alpha-SnSe (Pnma) / AM05 / elastic stiffness c33: 35.8 GPa / elastic stiffness c44: 37.7 GPa / elastic stiffness c66: 17.9 GPa
ferrosilite (ferrous metasilicate) (Pbca, no. 61) / PBE0 / elastic stiffness c33: 122 GPa / elastic stiffness c44: 46.9 GPa / elastic stiffness c66: 56.8 GPa
zinc-blende GaSb (F-43m) / optB86b-vdW / elastic stiffness c33: 74.8 GPa / elastic stiffness c44: 37.3 GPa / elastic stiffness c66: 37.3 GPa; vs experiment: C44 43.16 GPa (298 K, ultrasonic wave velocities)
cubic mercury telluride (F-43m, no. 216) / HSE06 / elastic stiffness c33: 52.6 GPa / elastic stiffness c44: 22.5 GPa / elastic stiffness c66: 22.5 GPa; vs experiment: C44 22.2 GPa